Calculated properties

ScSbSeTe₂, two-dimensional crystal, +1% biaxial strain in its plane by LDA -> computed minimum direct band gap 1.152 eV
CdZn3O4 [Cm] by r2SCAN+D3(BJ) -> computed VBM–CBM gap 0.75 eV; vs expt.: CdZn3O4 (alloy, P63mc): band gap 2.46 eV (film, near-band-edge luminescence)
tetragonal BaCaSn₂O₆ [P4/mmm] by PBE -> electron effective mass 0.17 m₀
monoclinic Ta₂NbW₂C₅ [C2/m], -1.5% uniaxial strain along [001] by r2SCAN -> mean density of states in a window of roughly ±0.2 eV centred on EF 0.380 states/eV per atom, total energy per atom referenced to zero strain 3.348 meV/atom, uniaxial stress σ (positive in tension) -6.546 GPa
Ta2WGe3 [Cmcm] by PET-OMat-S (machine-learned potential) -> minimum optical phonon frequency ω_min at the Γ point (imaginary modes negative) -84.66 cm^-1
SiO2 [P213] by PBEsol -> total (electronic + ionic) dielectric constant 4.0; vs expt.: SiO2 (amorphous): static permittivity 3.78 (298 K)
rhombohedral Li₂ZrTeO₆ [R3] by r2SCAN -> atomic volume 10.7 Å3/atom; vs expt.: volume 10.69 Å³/atom (diffraction)
InGaAl2P4 [P-42m], -3.6% uniaxial strain along [001], other dimensions held by PBE -> average nearest-neighbor distance 2.385 Å, shortest center-to-vertex distance in the In coordination polyhedron 2.510 Å, distance from In to its farthest first-shell neighbor 2.510 Å